Computed values

CdNi₃O₄ in C2/m, #12 was studied in DFT (PBEsol), where its net magnetic moment μ equals 0.00 Bohr magnetons per atom.

Within DFT (PBE), PrNiAs in P6₃/mmc, #194 is found to have a heat of formation of -1.02 eV/atom.

monteponite (CdO) was studied in DFT-LDA, where its calculated bandgap energy equals 0.00 eV. In the lab, it shows a band gap of 0.84 eV (100 K, thermoreflectance).

Within DFT (PBEsol), Li₃Fe₃PdO₈ in R3̄m, #166 (remark: doubtful: two programs disagree under PBEsol) is found to have a near-Fermi-level density of states (DOS, window half-width ≈ 0.4 eV) of 0.407 states/eV per atom.

argutite (GeO₂) was studied in PET-OMAD-S+D3(BJ) (machine-learned potential), where its Voigt–Reuss–Hill shear modulus equals 127.4 GPa, its aggregate Young's modulus Y (VRH) equals 323.7 GPa, its elastic tensor component C11 equals 285.2 GPa, its elastic tensor component C12 equals 198.9 GPa, its elastic tensor component C13 equals 166.4 GPa and its elastic tensor component C33 equals 540.3 GPa. Measurements on GeO2 (P42/mnm) find a shear modulus of 150.8 GPa (rutile structure, 298 K, isotropic average), a Young's modulus of 378 GPa (tetragonal, isotropic average), a C11 of 337.2 GPa (rutile structure, 298 K), a C12 of 188.2 GPa (rutile structure, 298 K), a C13 of 187.4 GPa (single crystal, ultrasonics) and a C33 of 599.4 GPa (single crystal, ultrasonics).

ordered TaW₀.₅Mo₀.₅P₂ in P3m1, #156 was studied in DFT-LDA, where its near-Fermi-level density of states (DOS, window half-width ≈ 0.2 eV) equals 0.430 states/eV per atom.

L12 Mg₃In in Pm3̄m, #221 was studied in DFT (PBE), where its D_calc equals 3.410 g/cc, its mean distance to the closest neighbouring atom equals 3.185 angstrom, its unit-cell edge length a equals 4.505 angstrom and its ⟨d⟩ from the Mg site to its 12 NNs equals 3.185 angstrom.

ordered AlP₀.₅As₀.₅ in R3m, #160 (+1% biaxial strain in the (0001) plane, other dimensions held) was studied in DFT (PBEsol), where its lowest zone-centre optic mode frequency (negative when imaginary) equals 87.28 cm^-1 and its mean high-frequency relative permittivity equals 8.977.